We ran MACE-MPA-0 (machine-learned potential) on Ni3Ag [I4/mmm] and found that its volume is 12.6 Å³/atom.
We ran vdW-DF-C09 on HfTiVSe6 [P3m1] and found that its net moment is 0.12 μB/atom.
When TiMoS2Se2 [P3m1] (-1.5% uniaxial deformation along [11-20]) is calculated with GFN1-xTB (tight binding) (remark: doubtful: it relaxed to a cell whose proportions differ from the given one's by over 8%), the calculated smallest direct gap is 0.456 eV.
We ran HSE on MnOs4Co2Pd [I4/mmm] (remark: doubtful: the cell isn't fully relaxed) and found that its volume is 13.6 Å³/atom.
We ran r²SCAN on CsSn2Br5 [I4/mcm] (+3% uniaxial strain along [110]) (remark: doubtful) and found that its hole mass (harmonic mean over directions) is 1.985 m_e.
We ran mBJ on MgB2GeN4 [I-42m] and found that its mean electron mass is 0.64 m_e.
We ran SCAN0 on AgGaS2 [R-3m] and found that its volume is 20.0 Å³/atom. Measurements on AgGaS2 (I-42d) find a volume of 21.15 Å³/atom (diffraction).
When Ag3SnTe4 [Pmn21] is calculated with LDA, the density of states within about 0.4 eV of the Fermi level is 0.495 states/eV per atom.